Computed values

Compound  Space group  System  experiment  Functional  Remark  Result
tetragonal ordered Cd0.2Hg0.8Te  I-4m2  -1.5% biaxial strain in the (100) plane  -  Stillinger-Weber (force field)  -  volume 33.2 Å^3/atom
Se5Te  C2  -  -  PBE+D3(BJ)  -  average of the 2 shortest interatomic distances from the Te site 2.657 Å
NaCl-type InP  -  -  InP (F-43m): volume = 25.27 Å³/atom (diffraction)  LDA  -  volume 20.0 Å^3/atom
GdCo12Si6  R-3m  -  -  PBE+U  -  volume 12.6 Å^3/atom
monoclinic HgBe3S4  Cm  -  -  SevenNet-0 (machine-learned potential)  -  volume 17.4 Å^3/atom
monoclinic HfPtTe4  P2/m  -  -  PBE  doubtful: it includes the strain energy of another functional's geometry  E_f -0.45 eV/atom
monoclinic ordered GeS0.25Se0.75  Pm  -  -  r2SCAN+rVV10  -  electron effective mass m* 0.27 mₑ
MnNiAgGa  P4mm  -  -  PBE  -  volume 14.1 Å^3/atom
monoclinic Hf3CrN4  C2/m  -  -  HSE06  -  net magnetic moment μ 0.23 μB per atom
monoclinic CuC5N3H4S  P21  at 4 GPa  CuC5N3H4S (P21) at ambient pressure: volume = 12.08 Å³/atom (293 K, diffraction)  r2SCAN+D3(BJ)  -  volume 9.7 Å^3/atom
WReS4  P-6m2  -  -  PBE+D3(BJ)  -  density ρ 8.021 g/cc; mean nearest-neighbour distance 2.402 Å; unit cell dimension a 3.153 Å; cell parameter along the c axis 11.98 Å; average of the 6 shortest interatomic distances from the Re site 2.395 Å
hexagonal Li6BSi2  P-62m  -  -  PET-OMat-S (machine-learned potential)  -  GH 24.65 GPa; VRH-averaged elastic modulus E 63.48 GPa; elastic constant C11 106.6 GPa; elastic constant C12 21.21 GPa; elastic constant C13 0.73 GPa; elastic constant C33 199.3 GPa
Nd3Co3Ga  Cmcm  -  -  PBE  -  volume 20.4 Å^3/atom
α-AlAsO4  -  -  -  rSCAN  -  electron effective mass m* 0.50 mₑ
sudovikovite (PtSe2)  -  -  -  rev-vdW-DF2  doubtful  density of states within about 0.2 eV of the Fermi energy 0.241 states/eV per atom; average Fermi velocity 3.971 10⁵ m/s
TaZn2  Fd-3m  -  -  PBE  -  density of states within about 0.2 eV of the Fermi energy 0.408 states/eV per atom
tetragonal ordered InP0.2As0.8  I-4  -2% uniaxial strain along [100]  -  GFN1-xTB (tight binding)  -  E_strain 1.078 meV per atom; σ (uniaxial, tension positive) -0.626 GPa
hexagonal AlBN2  P-6m2  at 6 GPa  -  rVV10  -  electron effective mass m* 0.55 mₑ
L12 LaPd3  -  -  -  LDA  -  K0 145 GPa
monoclinic ordered Sn0.5Si0.5O2  C2/m  -  -  SevenNet-0 (machine-learned potential)  -  volume 20.0 Å^3/atom
tetragonal Ta2O5  I4/mmm  -  Ta2O5 (phase not stated): electronic permittivity = 4.84 (from refractive index squared)  r2SCAN  -  lowest q = 0 optical phonon frequency ν_opt (minus sign if imaginary) -186.1 cm⁻¹; mean high-frequency relative permittivity 3.776
10H-SiC  P3m1  at 5 GPa  SiC (10H, P3m1) at ambient pressure: a = 3.08, c = 25.18 Å; SiC (6H, P63mc) at ambient pressure: density = 3.21 g/cm³ (calculated from cell, X-ray)  r2SCAN  -  unit cell dimension a 3.056 Å; cell parameter along the c axis 25.00 Å; density ρ 3.293 g/cc; mean nearest-neighbour distance 1.871 Å; shortest Si–X distance (X in the first shell) 1.870 Å; maximum first-shell bond length around silicon 1.880 Å
monoclinic NbVGa6  C2/m  +6.75% shear strain between [100] and [010]  -  MACE-MPA-0 (machine-learned potential)  -  E_strain 17.09 meV per atom; shear stress 5.253 GPa
CuPt-ordered In0.5Ga0.5Sb  -  -1% uniaxial strain along [0001]  -  PBE  -  strain averaged over the two transverse directions 0.222 %